* GaAlO3 in Cm, +1.5% biaxial strain in the (100) plane: HSE06@PBE calculated minimum direct energy gap 5.042 eV; vs lab value: GaAlO3 (alloy, R-3c): band gap = 6.45 eV (film, XPS energy-loss onset)
* orthorhombic FeB4, at p = 2.5 GPa: GGA-PBE cell volume per atom 7.2 Å3/atom; vs lab value: FeB4 (Pnnm) at ambient pressure: volume = 7.28 Å³/atom (diffraction)
* Mn2FeCo in P4mm, +1.5% biaxial strain in the (110) plane: GGA-PBEsol total magnetic moment per atom 1.69 μB/atom
* elpasolite Cs2NaYBr6 in Fm-3m: RPBE cell volume per atom 40.7 Å3/atom; vs lab value: volume = 36.12 Å³/atom (diffraction)
* Cl1 Cu2 F1 in P4/mmm: AM05 (remark: doubtful) N(E) within ~0.2 eV of E_F 0.046 states/eV per atom
* P in Cmce, +2.4% biaxial strain in the (010) plane: PBE+D3(BJ) N(E) within ~0.2 eV of E_F 0.039 states/eV per atom, strain-induced change in total energy 9.839 meV per atom, ⟨σ_∥⟩ (tension positive) 3.561 GPa
* SrTiO3 in Amm2: GGA-PBEsol D_calc 5.145 g/cm^3, mean nearest-neighbour distance 2.072 angstrom, lattice parameter a 3.893 angstrom, length of lattice vector b 5.514 angstrom, unit cell dimension c 5.518 angstrom, ⟨d_NN⟩ (Sr site, 12-fold coordination) 2.757 angstrom; vs lab value: SrTiO3 (perovskite, Pm-3m): density = 5.12 g/cm³ (from unit-cell volume)
* LaTe2 in P63/mmc: r2SCAN+D3(BJ) D_calc 5.781 g/cm^3, mean nearest-neighbour distance 3.211 angstrom, lattice parameter a 4.855 angstrom, unit cell dimension c 11.09 angstrom, shortest distance between lanthanum and a neighbouring atom 3.228 angstrom; vs lab value: LaTe2 (Fe2As structure, P4/nmm): density = 6.82 g/cm³
* In1 N2 Y1 in P4/nmm: GGA-PBEsol calculated minimum direct energy gap 0.747 eV
* Si2N2O in Cmc21, -2.4% uniaxial strain along [100]: GGA-PBEsol calculated minimum direct energy gap 5.422 eV
* Au1 P2 Sb1 Se6 in C2, lattice parameters set to AgP2SbSe6 values: r2SCAN+rVV10 (remark: doubtful) orientationally averaged effective hole mass (harmonic average) 0.587 m₀
* As1 Fe1 Pt1 in P-62m: GGA-PBE total magnetic moment per atom 0.92 μB/atom
* Ge1 N8 Sn5 in Pm: LDA formation energy 0.00 eV atom⁻¹
* K2NiF4 in I4/mmm, +1.5% shear strain between [100] and [001]: GGA-PBE largest single-site spin moment (m_max) 1.593 μ_B, strain-induced change in total energy 0.187 meV per atom, shearing stress (τ) 0.261 GPa; vs lab value: unstrained K2NiF4 (K2NiF4 type, I4/mmm): ordered moment = 2 μB (for Ni)
* γ′-Cu3Al, (001) in-plane biaxial strain of -1%: EAM (force field) (remark: doubtful: it relaxed to a cell whose proportions differ from the given one's by over 8%) cell volume per atom 11.6 Å3/atom
* Al2 In1 N6 Sc3 in P3m1, at p = 8 GPa: GW (G0W0 from PBE) calculated electronic band gap 1.41 eV
* Cr1 Na1 O2 in C2/m: HSE06 largest single-site spin moment (m_max) 2.492 μ_B
* Bi1 Sb1 Se2 Te1, 2D sheet: r²SCAN lowest zone-center optical phonon frequency (negative if imaginary) 44.25 cm⁻¹
* Al2 As1 Sb1 in R3m, (11-20) in-plane biaxial strain of +2%: LDA cell volume per atom 26.3 Å3/atom
* RuRhAl2 in Fm-3m, on the lattice of RuCoAl2: r²SCAN N(E) within ~0.2 eV of E_F 0.234 states/eV per atom, mean magnitude of the group velocity on the Fermi surface 9.463 10⁵ m/s, G_VRH 161.0 GPa, Young's modulus (Voigt–Reuss–Hill average) 407.9 GPa, c11 509.6 GPa, c12 182.4 GPa
* Hf2 O8 Ta1 Zr1 in Amm2, uniaxially strained by -4.5% along [010]: GGA-PBEsol cell volume per atom 10.7 Å3/atom
* Al2 As2 In1 Sb1 in Imm2, uniaxially strained by -3% along [001]: MACE-MPA-0 (machine-learned potential) strain-induced change in total energy 3.294 meV per atom, stress along the uniaxial loading direction (positive for tension) -1.230 GPa
* La1 Y1 in P3m1: MS2 N(E) within ~0.2 eV of E_F 1.540 states/eV per atom
* Ge1 O8 Si1 Sn2 in P2/m: GGA-PBEsol minimum distance from Ge to its nearest neighbors 1.888 angstrom, maximum first-shell Ge–neighbour separation r_max 1.927 angstrom